DFT results

Q: What does DFT-PBE give for the (11-20) surface of ZnAl (space group R-3m) (7.2 Å film) (remark: doubtful: the k-mesh, or the interpolation on it, may be too coarse)?
A: The average DOS within approximately ±0.2 eV of the Fermi level is 0.411 states/eV per atom.

Task: estimate the DFT-PBEsol result for the (010) surface of orthorhombic TiPtSi (space group Pnma, No. 62) (5.7 Å slab).
Answer: E_vac − EF 4.41 eV

Q: What does DFT-PBEsol give for the (10-10) surface of PdNi (space group R-3m) (5.4 Å film)?
A: The net magnetization is 0.55 μB/atom.

Q: What does GFN1-xTB (tight binding) give for tetragonal SnPbSi2Ge4 (space group I-4, No. 82)?
A: The B0 is 69 GPa.

Task: estimate the DFT-PBEsol result for the (11-20) surface of trigonal CSi3 (space group P3m1, No. 156) (8.4 Å slab).
Answer: mean nearest-neighbor separation 1.992 Å, slab thickness between the outermost nuclei 8.039 Å and shortest nearest-neighbor distance 1.819 Å

Task: estimate the PW91 result for the (010) surface of monoclinic PdNiGe2 (space group P21/m, No. 11) (3.6 Å slab).
Answer: average DOS within approximately ±0.2 eV of the Fermi level 0.623 states/eV per atom

Q: What does PBEsol0 give for a Ge-on-In substitution (Ge(In)) (4-fold site) in trigonal Zn3In2Te6 (space group P3m1, No. 156) (substituted fraction x = 1/6) (remark: doubtful)?
A: The net magnetic moment of the simulation cell (spin only) is 0.500 μB and the maximum spin magnetic moment on a single atom is 0.086 μB.

Q: What does DFT-r2SCAN give for Sn substituting for In (next to 2 As, 1 P and 1 Sb) in In6SbAs2P3 (space group P31m) (1 in 18)?
A: The a-axis lattice constant is 7.468 Å, the c-axis length is 7.038 Å, the average nearest-neighbor distance at the 4-coordinate dopant site is 2.664 Å and the volume change per atom is 0.900 %.

Task: estimate the DFT-PBEsol result for the (11-20) surface of ScZnAlO4 (space group R3m) (6.5 Å film).
Answer: specific surface energy 0.41 J/m^2

Q: What does DFT-PBEsol give for the (100) surface of tetragonal Sr4As2O (space group I4/mmm, No. 139) (12.0 Å slab)?
A: The E_vac − EF is 2.84 eV.

Task: estimate the DFT-PBEsol result for the (10-10) surface of wurtzite CdSe (15.2 Å slab).
Answer: ionisation energy 5.73 eV
As measured, CdSe (wurtzite, P63mc) has an ionisation energy of 6.62 eV (photothreshold).

Q: What does DFT-PBE give for A15 Nb3Al (space group Pm-3n, No. 223)?
A: The average DOS within approximately ±0.4 eV of the Fermi level is 1.312 states/eV per atom.

Task: estimate the vdW-DF-cx result for the (110) surface of orthorhombic ordered TiGa0.5Al0.5 (space group Pmmm, No. 47) (9.3 Å slab).
Answer: E_vac − EF 4.11 eV

Q: What does HSE06@PBE give for the (010) surface of monoclinic Ba2LaTaO6 (space group C2/m, No. 12) (6.1 Å slab)?
A: The computed smallest direct gap is 3.766 eV.

Q: What does PW91 give for monoclinic ordered Ta0.5Nb0.5Bi (space group Pc, No. 7)?
A: The formation energy is 0.43 eV/atom.

Q: What does DFT-r2SCAN give for an atomically thin sheet of hexagonal BN (space group P-6m2, No. 187) (1-layer)?
A: The EA is 0.80 eV.
As measured, BN (cubic, F-43m) has an electron affinity of -0.3 eV.

Q: What does DFT-PBEsol give for the (100) surface of monoclinic HfWNi4 (space group C2/m, No. 12) (7.8 Å slab)?
A: The E_vac − EF is 4.98 eV.

Q: What does DFT-PBE give for rhombohedral LiAgTa2O6 (space group R32, No. 155) (remark: doubtful: the cell and its end members may not have kept one structure)?
A: The mixing energy relative to AgTaO3 and LiTaO3 in the R-3c structure is 23.55 meV atom⁻¹.

Q: What does SevenNet-0 (machine-learned potential) give for monoclinic ordered Zr0.5Ti0.5O2 (space group Pc, No. 7)?
A: The formation energy is -3.21 eV/atom.
When ZrTiO4 (orthorhombic alpha-PbO2 type, disordered, Pbcn) is measured, the formation enthalpy is -2015 kJ/mol (powder, 298 K, oxide-melt solution calorimetry with tabulated oxide enthalpies).

Task: estimate the DFT-HSE06 result for a Hf-on-Ti substitution (Hf(Ti)) in rhombohedral TiSiC2 (space group R3m, No. 160) (-1% biaxial strain in the (0001) plane (indexed on the ordered cell), 1 in 16).
Answer: computed max. energy gap near EF 2.092 eV and computed E_LUMO − E_HOMO 2.092 eV

Task: estimate the DFT-PBEsol result for the (100) surface of rutile HfO2 (space group P42/mnm, No. 136) (7.3 Å slab) (remark: doubtful: it includes the strain energy of another functional's geometry).
Answer: specific surface energy 1.42 J/m^2

Task: estimate the DFT-PBEsol result for a neutral Pd interstitial in Pd (space group Fm-3m) (27-atom cell).
Answer: maximum atomic displacement in the host lattice 0.365 Å

Q: What does PBEsol+D3(BJ) give for an atomically thin sheet of CdI2-type SnSe2 (1-layer)?
A: The cleavage energy Ecl is 0.67 J/m^2.

Task: estimate the optB86b-vdW result for trigonal Ru2Co2Pt3Ge2Si2 (space group P3m1, No. 156) (remark: doubtful: it includes the strain energy of another functional's geometry).
Answer: mixing energy relative to Ru2Co5Ge2Si2 and Ru2Pt5Ge2Si2 in the P3m1 structure 44.63 meV atom⁻¹